DFT results

Mg6HgTe7 (R3m); GGA-PBE; formation enthalpy -0.77 eV/atom
HfNb2N3 (P2/m); GGA-PBE; formation enthalpy -1.26 eV/atom
SiCO4 (Cmmm); SevenNet-l3i5+D3(BJ) (machine-learned potential) (remark: doubtful: it relaxed to a cell whose proportions differ from the given one's by over 8%); formation enthalpy -1.30 eV/atom
ZnSnO2 (P4mm); LDA; formation enthalpy -1.35 eV/atom
Au2BiS3 (P21/c); PET-OMat-S (machine-learned potential); formation enthalpy -0.18 eV/atom
Be5Zn (P6/mmm); vdW-DF-cx; formation enthalpy 0.13 eV/atom
VWSe4 (P-6m2); LDA (remark: doubtful: it includes the strain energy of another functional's geometry); formation enthalpy -0.66 eV/atom
orthorhombic PdS2 (Pbca); SCAN (remark: doubtful: it includes the strain energy of another functional's geometry); formation enthalpy -0.38 eV/atom [measured: formation enthalpy = -81 kJ/mol (298 K, thermochemical tables)]
Hg2Sn2S2TeSe (Pmm2); LAK (remark: doubtful: it includes the strain energy of another functional's geometry); formation enthalpy -0.11 eV/atom
Al2Ga2NAs3 (Pm); vdW-DF-cx (remark: doubtful: it includes the strain energy of another functional's geometry); formation enthalpy -0.38 eV/atom
Zr2IrAuSn2 (R3m); MACE-MPA-0 (machine-learned potential); formation enthalpy -0.66 eV/atom
CuZr (Pm-3m); revPBE; formation enthalpy -0.12 eV/atom
Ca2HfSnO6 (C2/m); r²SCAN; formation enthalpy -3.06 eV/atom
Fe3Cu3Sb2 (P-4m2); MACE-MPA-0 (machine-learned potential); formation enthalpy 0.17 eV/atom
SrCaSn2O6 (P4/mmm); GGA-PBE; formation enthalpy -2.10 eV/atom
cubic lanthanum aluminate; PBEsol+D3 (remark: doubtful: it includes the strain energy of another functional's geometry); formation enthalpy -3.65 eV/atom [measured: La2Al2O6 (R-3c): formation enthalpy = -3588 kJ/mol (298 K)]
CSi9 (I-4); GGA-PBE; formation enthalpy 0.06 eV/atom
Hf2ZrTi2N5 (Cm); PET-OMat-S (machine-learned potential); formation enthalpy -1.78 eV/atom
Eu6Ru12PdZn4 (Im-3m); PBE+U; formation enthalpy 0.24 eV/atom
PbSi5C6 (P3m1); GGA-PBEsol; formation enthalpy 0.16 eV/atom
MoRe3 (Pmm2); SCAN (remark: doubtful: it includes the strain energy of another functional's geometry); formation enthalpy 0.16 eV/atom
Si4C3Ge (R3m); r²SCAN (remark: doubtful: it includes the strain energy of another functional's geometry); formation enthalpy 0.03 eV/atom
Ta2TiRuO8 (P2/m); LDA (remark: doubtful: it includes the strain energy of another functional's geometry); formation enthalpy -2.74 eV/atom
InScAsI (P-6m2); rev-vdW-DF2; formation enthalpy -0.67 eV/atom